First-principles data

FeIr2Pt (I-4m2) by PBEsol -> net magnetic moment μ 0.76 Bohr magnetons per atom
orthorhombic IrRh2Co5 (C2221) by PBEsol -> net magnetic moment μ 1.02 Bohr magnetons per atom
monoclinic CoCr2Se4 (C2/m) by r²SCAN -> net magnetic moment μ 1.02 Bohr magnetons per atom
MnNiAl2 (P4/mmm) by PBEsol -> net magnetic moment μ 0.52 Bohr magnetons per atom [experiment: Ni0.5Mn0.5Al (alloy, Pm-3m): saturation moment per atom = 0.385 μB (4 K, vibrating sample magnetometry)]
tetragonal Sc4FeGa3(110) surface (P4/mmm), film 9.1 angstroms in thickness by r²SCAN -> net magnetic moment μ 0.31 Bohr magnetons per atom
orthorhombic CrAlSe3 (Cmc21) by r²SCAN -> net magnetic moment μ 0.60 Bohr magnetons per atom
IrCoAl2 (P4/mmm) by HSE06 -> net magnetic moment μ 0.14 Bohr magnetons per atom
hexagonal CoPt5(10-10) surface (P-62m), film 12.3 angstroms in thickness by WC -> net magnetic moment μ 0.58 Bohr magnetons per atom
tetragonal UCuPO(100) surface (P4/nmm), film 7.4 angstroms in thickness by HSE06 -> net magnetic moment μ 0.50 Bohr magnetons per atom
cubic NbFe (Pm-3m) by HISS -> net magnetic moment μ 0.56 Bohr magnetons per atom
rhombohedral Cr2Pd2C(10-11) surface (R-3m), film 9.6 angstroms in thickness by PBEsol -> net magnetic moment μ 0.17 Bohr magnetons per atom
rhombohedral La2CoNiO6 (R-3) by HSE06 -> net magnetic moment μ 0.30 Bohr magnetons per atom
Fe3Co2Pt (P-3m1), (10-10) surface, 3.5 Å film by HSE06 (remark: doubtful) -> net magnetic moment μ 2.40 Bohr magnetons per atom
CoPt (I41/amd), (110) surface, 9.2 Å film by MS-PBEl -> net magnetic moment μ 1.19 Bohr magnetons per atom
monoclinic Cs3KNiO4 (Cm) by PBEsol -> net magnetic moment μ 0.22 Bohr magnetons per atom
EuCd2Sb2 (P-3m1), (10-11) surface, 10.7 Å film by PBEsol -> net magnetic moment μ 1.40 Bohr magnetons per atom
rhombohedral CoNi2Zn (R-3m) by HSE06 -> net magnetic moment μ 0.85 Bohr magnetons per atom
tetragonal MgNiN(110) surface (P4/mmm), film 8.8 angstroms in thickness by LDA -> net magnetic moment μ 0.04 Bohr magnetons per atom
monoclinic GdO2(010) surface (C2/m), film 3.9 angstroms in thickness by HISS -> net magnetic moment μ 2.33 Bohr magnetons per atom
FeCoSi, (010)-cut slab, ~7 Å thick, outermost Co replaced by Hf by r²SCAN (remark: doubtful) -> net magnetic moment μ 0.78 Bohr magnetons per atom
orthorhombic Fe2PdNi5 (Pbam) by EV93 -> net magnetic moment μ 1.21 Bohr magnetons per atom
C15 TiCo2 (Fd-3m) by LDA -> net magnetic moment μ 0.00 Bohr magnetons per atom
cubic LiNbFeSn(110) surface (F-43m), film 6.5 angstroms in thickness by r²SCAN -> net magnetic moment μ 0.17 Bohr magnetons per atom
monoclinic Mg3CoF8 (C2/m) by r2SCAN+rVV10 -> net magnetic moment μ 0.25 Bohr magnetons per atom
tetragonal IrCo2Ni2Al5 (P4mm) by HSE06 -> net magnetic moment μ 0.23 Bohr magnetons per atom
cubic RbKNaCuF6 (F-43m) by HSE06 -> net magnetic moment μ 0.20 Bohr magnetons per atom
rhombohedral MnPt3O8 (R-3m) by PBEsol+SOC (remark: not the ground state) -> net magnetic moment μ 0.25 Bohr magnetons per atom
rhombohedral Fe3Ge2(10-11) surface (R-3m), film 8.3 angstroms in thickness by PBEsol -> net magnetic moment μ 1.01 Bohr magnetons per atom
Co3Pt4Ni2, (100) film, about 8 Å thick (on the ordered crystal's own axes), with Al for the outermost Pt by HSE06 -> net magnetic moment μ 0.94 Bohr magnetons per atom
Cr2Pt6B, (111)-cut slab, slab thickness of about 14 Å, surface indexed in the ordered cell by r²SCAN -> net magnetic moment μ 0.79 Bohr magnetons per atom
tetragonal LaMnRuP2(100) surface (I-4m2), film 10.0 angstroms in thickness by PBEsol -> net magnetic moment μ 0.17 Bohr magnetons per atom
CaMn2NP, (100)-cut slab, about 7 Å thick, orientation given in the ordered crystal's axes, with zinc in place of the outermost manganese by PBEsol -> net magnetic moment μ 0.15 Bohr magnetons per atom